| Crystal | Space group | experiment | Functional | Remark | Calculated VBM–CBM gap [eV] |
|---|---|---|---|---|---|
| Cd2Sb2Te5 | P-3m1 | - | HSE06 | doubtful: the step to a band edge, which was taken from another method's bands, may not hold here | 0.00 |
| MoSSe | P3m1 | MoSSe (P3m1): optical gap 1.78 eV (film, 1 layer, 0 K, photoluminescence of the neutral exciton) | PW91 | - | 0.50 |